K2LiNaSe4Zn2 (C222) / PET-OMat-S (machine-learned potential) / volume per atom: 25.5 Å^3/atom
K2MnI5Br (I4mm) / DFT (LDA) / volume per atom: 33.8 Å^3/atom
In4Bi (P-3m1), -0.8% uniaxial strain along [1-100] / DFT (r2SCAN) / volume per atom: 27.8 Å^3/atom
6H-zinc sulfide, at 1.5 GPa / DFT (LDA) / volume per atom: 18.4 Å^3/atom [measured: ZnS (8-layer polytype, P63mc) at ambient pressure: volume 19.71 Å³/atom (diffraction)]